SnS2 (Fd-3m), Fe substituting for Sn, 25% Fe / HSE06 (remark: doubtful) / calculated maximum gap around the Fermi energy: 0.697 eV [observed: SnS2 (P-3m1): band gap = 2.2 eV (n-type)]
Cl6 I1 Rb1 (C2/m, no. 12) / PBEsol+D3 / calculated maximum gap around the Fermi energy: 1.808 eV / calculated energy separation between the highest filled and lowest empty states: 1.808 eV
Al1 Ga3 S1 Se3 (P63mc, no. 186), substitutional silicon on the aluminum site, 1 in 6 / HSE06+D3(BJ) / calculated maximum gap around the Fermi energy: 1.586 eV / calculated energy separation between the highest filled and lowest empty states: 0.000 eV
wurtz-stannite AgCd2GaS4 / HSE12s / calculated maximum gap around the Fermi energy: 2.341 eV / calculated energy separation between the highest filled and lowest empty states: 2.341 eV [observed: band gap = 2.15 eV (300 K)]
Ag3 F12 Sb1 (P-1, no. 2) / LDA / calculated maximum gap around the Fermi energy: 1.220 eV / calculated energy separation between the highest filled and lowest empty states: 0.000 eV
In3 N7 Sc3 Y1 (Cm, no. 8), neutral yttrium antisite on the scandium site (site 2 of 3), 42-atom cell / HSE06 / calculated maximum gap around the Fermi energy: 2.547 eV / calculated energy separation between the highest filled and lowest empty states: 2.547 eV
Cd5 S4 Se2 Zn1 (P1, no. 1), substitutional bromine on the sulfur site (site 1 of 4), 1 in 8 / HSE06 / calculated maximum gap around the Fermi energy: 1.731 eV / calculated energy separation between the highest filled and lowest empty states: 0.000 eV
Ba1 Li2 S1 Se3 Si1 (Cm, no. 8), substitutional bromine on the selenium site (site 1 of 2), 1 in 12 / WC / calculated maximum gap around the Fermi energy: 1.495 eV / calculated energy separation between the highest filled and lowest empty states: 0.378 eV
Fr1 Rb3 Te2 (P-4m2, no. 115), neutral rubidium vacancy (site 1 of 3), 24-atom cell / HSE06 / calculated maximum gap around the Fermi energy: 2.214 eV / total spin magnetic moment of the cell: 1 Bohr magnetons / largest on-site spin moment: 0.173 Bohr magnetons
Ag3 Mn1 O8 P2 (P-1, no. 2) / DD-r2SCANH / calculated maximum gap around the Fermi energy: 3.349 eV / calculated energy separation between the highest filled and lowest empty states: 3.349 eV / largest on-site spin moment: 3.521 Bohr magnetons
Ag2 Bi1 In1 S4 (Pmn21, no. 31) / AM05 / calculated maximum gap around the Fermi energy: 1.117 eV / calculated energy separation between the highest filled and lowest empty states: 1.117 eV
C4 Cd1 Hg1 N4 Se4 (P1, no. 1), substitutional iodine on the selenium site, 1 in 8 / LDA / calculated maximum gap around the Fermi energy: 1.281 eV / calculated energy separation between the highest filled and lowest empty states: 0.000 eV
Cu1 O6 W1 Zn2 (P1, no. 1) / PBEsol (remark: doubtful) / calculated maximum gap around the Fermi energy: 0.885 eV
Al1 In3 P2 Sb2 (Cmm2, no. 35), neutral antimony antisite on the aluminum site, 32-atom cell / DD-r2SCANH / calculated maximum gap around the Fermi energy: 0.677 eV / calculated energy separation between the highest filled and lowest empty states: 0.677 eV
Al1 As1 In6 P6 (R3m, no. 160) / LDA / calculated maximum gap around the Fermi energy: 0.275 eV / calculated energy separation between the highest filled and lowest empty states: 0.275 eV
Mg5 O6 V1 (C2/m, no. 12) / HSE06 / calculated maximum gap around the Fermi energy: 3.058 eV / calculated energy separation between the highest filled and lowest empty states: 3.058 eV / largest on-site spin moment: 2.391 Bohr magnetons